Calculated properties

We ran hybrid DFT (HSE06) on Na2TlInF6 in R3 and found that its calculated lowest direct band-gap energy E_dir is 5.521 eV.
We ran DFT-PBEsol on SrRb₂O₂ in P-3m1, trigonal and found that its calculated lowest direct band-gap energy E_dir is 0.238 eV.
When ordered LaLuP₀.₅Sb₀.₅Bi in P2/m, monoclinic is calculated with DFT (r2SCAN), the enthalpy of formation is -1.3 eV per atom.
We ran vdW-DF-cx on CdLi₂SiSe₄ in I-4, tetragonal (-2.4% uniaxial strain along [100]) (remark: without LO-TO splitting) and found that its top zone-centre optical mode is 419 cm^-1.
We ran HISS+SOC on AlTi₄C₂As in P-6m2, hexagonal and found that its calculated E_gap is 0.0 eV.
When double perovskite InNaCs₂Br₆ is calculated with DFT-PBEsol, the maximum phonon frequency at Γ (simulation cell) is 181.5 cm^-1.
We ran SevenNet-0 (machine-learned potential) on AuCuPdTi in I-4m2, tetragonal (remark: without LO-TO splitting) and found that its top zone-centre optical mode is 180 cm^-1.
When Al₃In₄As₂Sb₅ in R3m, rhombohedral (+1% uniaxial strain along [0001]) is calculated with MACE-MPA-0 (machine-learned potential), the strain-induced change in total energy is 0.704 meV atom⁻¹ and the applied uniaxial stress (σ > 0 for tension) is 0.715 GPa.
When ordered AlAs₀.₄Sb₀.₆ in R-3m, rhombohedral is calculated with DFT (r2SCAN) (remark: without LO-TO splitting), the top zone-centre optical mode is 292 cm^-1.
We ran hybrid DFT (HSE06) on HgNa₂Cs₂P₂ in R-3m, rhombohedral and found that its enthalpy of formation is -0.3 eV per atom.
We ran SevenNet-0 (machine-learned potential) on Ba2AgAuSb2 in Pc (-0.5% uniaxial strain along [100]) (remark: without LO-TO splitting) and found that its top zone-centre optical mode is 133 cm^-1.
When BaAg2SiTe4 in I222 is calculated with DFT (r2SCAN), the enthalpy of formation is -0.6 eV per atom.
When Ag₂MgSc₃ in P4/mmm, tetragonal is calculated with DFT (r2SCAN), the mass density is 4.928 g/cm³, the mean NN distance is 2.970 angstrom, the unit-cell parameter a is 3.436 angstrom, the c-axis length is 10.70 angstrom and the mean distance between the Sc site and its first-shell neighbors is 3.137 angstrom.
We ran DFT (r2SCAN) on MgO in R-3m, rhombohedral and found that its lowest zone-center optical phonon frequency (negative if imaginary) is 58.75 cm^-1, its average lattice thermal conductivity at room temperature is 20.49 W m⁻¹ K⁻¹, its κL perpendicular to c at room temperature is 23.09 W m⁻¹ K⁻¹, its lattice contribution to the c-axis thermal conductivity at room temperature is 15.28 W m⁻¹ K⁻¹ and its directionally averaged lattice thermal conductivity at room temperature without isotope scattering is 22.35 W m⁻¹ K⁻¹. Experiment gives MgO (Fm-3m) a thermal conductivity of 60 W/(m K) (295 K) and a thermal conductivity of 53 W/(m K) (300 K, time-domain thermoreflectance). Experiment gives MgO (magnesia, Fm-3m) a thermal conductivity of 37 W/(m K) (298 K).
When Bi2GeO5 in Cmc21 (+3% biaxial strain in the (001) plane) is calculated with DFT-PBEsol, the strain-induced change in total energy is 13.83 meV atom⁻¹ and the average in-plane stress (tensile positive) is 4.799 GPa.
We ran DFT-PBEsol on CuPt in P4/mmm, tetragonal and found that its (ρλ)_ab is 5.929 10⁻¹⁶ Ω m² and its c-axis resistivity–mean free path product is 8.437 10⁻¹⁶ Ω m².